{"compound": "IrAuSn₄", "space_group": "P4/mmm, no. 123", "method": "r²SCAN", "phonon-limited resistivity at 300 K [μΩ cm]": 20}
{"compound": "CaCu₂Zn₃", "space_group": "P6/mmm, no. 191", "method": "GGA-PBEsol", "phonon-limited resistivity at 300 K [μΩ cm]": 9}
{"compound": "TiZnIn₂", "space_group": "P4/mmm, no. 123", "system": "same cell size and shape as ScZnIn₂", "method": "GGA-PBEsol", "phonon-limited resistivity at 300 K [μΩ cm]": 15}
{"compound": "WMoSiGe3", "space_group": "Cm", "method": "r²SCAN", "phonon-limited resistivity at 300 K [μΩ cm]": 22}
{"compound": "HfZrMoPt", "space_group": "P4mm, no. 99", "method": "GGA-PBEsol", "phonon-limited resistivity at 300 K [μΩ cm]": 19}
{"compound": "Ti₂Ru₃AgAl₂", "space_group": "P4/mmm, no. 123", "method": "r²SCAN", "phonon-limited resistivity at 300 K [μΩ cm]": 16}
{"compound": "BaMg₂Zn", "space_group": "R3m, no. 160", "method": "r²SCAN", "phonon-limited resistivity at 300 K [μΩ cm]": 51}
{"compound": "Ta₃Nb", "space_group": "Fm-3m, no. 225", "method": "GGA-PBEsol", "phonon-limited resistivity at 300 K [μΩ cm]": 14}
{"compound": "ScRhAg₂", "space_group": "I4/mmm, no. 139", "method": "r²SCAN", "phonon-limited resistivity at 300 K [μΩ cm]": 13}
{"compound": "AlB2-type MgB₂", "space_group": "P6/mmm, no. 191", "measured": "resistivity 9.6 μΩ cm (polycrystal, 300 K)", "method": "GGA-PBEsol", "remark": "doubtful: two programs disagree under PBEsol", "phonon-limited resistivity at 300 K [μΩ cm]": 6}
{"compound": "Ni₂CuIn₃", "space_group": "Cmmm, no. 65", "method": "r²SCAN", "phonon-limited resistivity at 300 K [μΩ cm]": 7}
{"compound": "VCuGa₂", "space_group": "P4/mmm, no. 123", "method": "r²SCAN", "phonon-limited resistivity at 300 K [μΩ cm]": 9}
{"compound": "TiZrC₂", "space_group": "R-3m, no. 166", "method": "GGA-PBEsol", "phonon-limited resistivity at 300 K [μΩ cm]": 16}
{"compound": "MgAg₆Al", "space_group": "P-6m2, no. 187", "method": "GGA-PBEsol", "phonon-limited resistivity at 300 K [μΩ cm]": 6}
{"compound": "TaWRu₃Co₃", "space_group": "P4mm, no. 99", "method": "GGA-PBEsol", "phonon-limited resistivity at 300 K [μΩ cm]": 16}
{"compound": "SrMg₆Y", "space_group": "P4/mmm, no. 123", "system": "same cell size and shape as CaMg₆Y", "method": "r²SCAN", "phonon-limited resistivity at 300 K [μΩ cm]": 19}
{"compound": "CaCu₂Ag₂", "space_group": "I4/mmm, no. 139", "method": "r²SCAN", "phonon-limited resistivity at 300 K [μΩ cm]": 7}
{"compound": "CaZnAuAl", "space_group": "Cmc2₁, no. 36", "method": "GGA-PBEsol", "phonon-limited resistivity at 300 K [μΩ cm]": 18}
{"compound": "MoPd3", "space_group": "P63/mmc", "method": "GGA-PBEsol", "phonon-limited resistivity at 300 K [μΩ cm]": 18}
{"compound": "ScTiNi4Al2", "space_group": "P4/mmm", "system": "on the lattice of ScTiCu4Al2", "method": "GGA-PBEsol", "phonon-limited resistivity at 300 K [μΩ cm]": 34}
{"compound": "W₅Mo₃", "space_group": "Im-3m, no. 229", "method": "r²SCAN", "phonon-limited resistivity at 300 K [μΩ cm]": 6}
{"compound": "SrCaAuAg", "space_group": "F-43m, no. 216", "method": "GGA-PBEsol", "phonon-limited resistivity at 300 K [μΩ cm]": 15}
{"compound": "SrCaAuGa", "space_group": "R3m, no. 160", "method": "GGA-PBEsol", "phonon-limited resistivity at 300 K [μΩ cm]": 34}
{"compound": "TiWGeSi₃", "space_group": "P4mm, no. 99", "method": "r²SCAN", "phonon-limited resistivity at 300 K [μΩ cm]": 17}
{"compound": "ZrNbAlC", "space_group": "P-3m1, no. 164", "method": "GGA-PBEsol", "phonon-limited resistivity at 300 K [μΩ cm]": 34}
{"compound": "Mg₄RhAg", "space_group": "P4/mmm, no. 123", "method": "GGA-PBEsol", "phonon-limited resistivity at 300 K [μΩ cm]": 7}
{"compound": "NiCu2Al", "space_group": "I4/mmm", "method": "GGA-PBEsol", "phonon-limited resistivity at 300 K [μΩ cm]": 6}
{"compound": "YAu₄In", "space_group": "Cmmm, no. 65", "method": "GGA-PBEsol", "phonon-limited resistivity at 300 K [μΩ cm]": 21}
{"compound": "PtCu₆Zn", "space_group": "P4/mmm, no. 123", "method": "GGA-PBEsol", "phonon-limited resistivity at 300 K [μΩ cm]": 5}
{"compound": "BaMg₂Cu", "space_group": "R3m, no. 160", "system": "same cell size and shape as BaMg₂Au", "method": "GGA-PBEsol", "phonon-limited resistivity at 300 K [μΩ cm]": 29}
{"compound": "WMoCuAl₉", "space_group": "P312, no. 149", "method": "GGA-PBEsol", "remark": "doubtful", "phonon-limited resistivity at 300 K [μΩ cm]": 198}
{"compound": "NbVW₂", "space_group": "Fm-3m, no. 225", "method": "GGA-PBEsol", "phonon-limited resistivity at 300 K [μΩ cm]": 6}